Calculated properties

Task: estimate the hybrid DFT (HSE06) result for TiPtSi in F-43m (on the lattice of TiNiSi).
Answer: theoretical direct gap Eg,dir 2.774 eV

Q: What does MACE-MPA-0 (machine-learned potential) give for orthorhombic MnVCaSrO6 in No. 47?
A: The cell volume per atom is 12 A^3/atom.

Q: What does GFN1-xTB (tight binding) give for rhombohedral Si3C in No. 160 (remark: doubtful: it relaxed to a cell whose proportions differ from the given one's by over 8%)?
A: The lowest q = 0 optical phonon frequency ν_opt (minus sign if imaginary) is 133.5 cm^-1.

Task: estimate the DFT (LDA) result for a 2D slab of BiTeI (+1.5% biaxial strain in its plane) (remark: doubtful).
Answer: electron affinity 4.3 eV

Q: What does DFT (PBE) give for orthorhombic SnCoDy in No. 62?
A: The lattice parameter a is 7.295 Å, the unit-cell parameter b is 4.595 Å and the unit-cell edge length c is 7.289 Å.
In experiments on it, a = 7.156, b = 4.546, c = 7.474 Å (diffraction, on the paper's own axes).

Task: estimate the PBE+D3(BJ) result for rhombohedral Mn3VO8 in No. 166.
Answer: lattice parameter a 5.777 Å, unit-cell edge length c 13.63 Å, density ρ 4.347 g/cm3, average nearest-neighbor distance 1.920 Å, smallest first-neighbour distance of vanadium 1.928 Å and distance from vanadium to the furthest atom in its first coordination sphere 1.928 Å

Q: What does DFT (r2SCAN) give for L12 AgAu3 in No. 221?
A: The E_form is -0.1 eV/atom.

Task: estimate the PBEsol+D3(BJ) result for hexagonal ordered Na0.5Li0.5Se in No. 194.
Answer: electron effective mass m* 0.28 mₑ